DFT results

In the lab, Cu2Sb (P4/nmm) shows a formation enthalpy of -12 kJ/mol (thermochemical compilation). SevenNet-0 (machine-learned potential) predicts that Cu2Sb [P4/nmm, no. 129] has a heat of formation of 0.01 eV atom⁻¹.
PET-MAD-S 1.6 (machine-learned potential) gives Sn2S3Se [P3m1] (remark: doubtful: it includes the strain energy of another functional's geometry) a heat of formation of -0.48 eV atom⁻¹.
PET-OMat-S (machine-learned potential) predicts that CoCuSnBi [P3m1] has a heat of formation of 0.08 eV atom⁻¹.
PET-OMat-S (machine-learned potential) predicts that YAg4In [F-43m, no. 216] has a heat of formation of -0.26 eV atom⁻¹.
MACE-MPA-0 (machine-learned potential) predicts that PbTiO2Te [P4/mmm, no. 123] has a heat of formation of -1.29 eV atom⁻¹.
DFT-LDA predicts that Rb6TlAlO6 [Cm, no. 8] (remark: doubtful: it includes the strain energy of another functional's geometry) has a heat of formation of -1.73 eV atom⁻¹.
DFT (PBEsol) gives Ti3Co3Ge2Si [P-6, no. 174] (remark: doubtful: it includes the strain energy of another functional's geometry) a heat of formation of -0.72 eV atom⁻¹.
r2SCAN meta-GGA gives MnGa2O4 [Fd-3m] (remark: doubtful: it includes the strain energy of another functional's geometry) a heat of formation of -2.11 eV atom⁻¹.
DFT (PBE) predicts that SnMoS4 [P-6m2, no. 187] (remark: doubtful: it includes the strain energy of another functional's geometry) has a heat of formation of -0.38 eV atom⁻¹.
r2SCAN meta-GGA predicts that InGa3As2Sb2 [Amm2, no. 38] has a heat of formation of -0.28 eV atom⁻¹.
DFT (PBE) predicts that InGaPAs [P3m1, no. 156] has a heat of formation of -0.24 eV atom⁻¹.
MACE-MPA-0 (machine-learned potential) predicts that a sheet of Sn2ZrTe4Se2 has a heat of formation of -0.46 eV atom⁻¹.
DFT (PBEsol) gives ordered Si2.5Ge0.5P4 [Cc, no. 9] (remark: doubtful: it includes the strain energy of another functional's geometry) a heat of formation of 0.01 eV atom⁻¹.
DFT (PBEsol) gives Na2PO8F [P3, no. 143] a heat of formation of -0.76 eV atom⁻¹.
DFT (PBEsol) gives Pb2SnTiO6 [P4/mmm] a heat of formation of -1.92 eV atom⁻¹.
PET-OMat-S (machine-learned potential) predicts that an atomically thin sheet of GeSSe has a heat of formation of -0.16 eV atom⁻¹.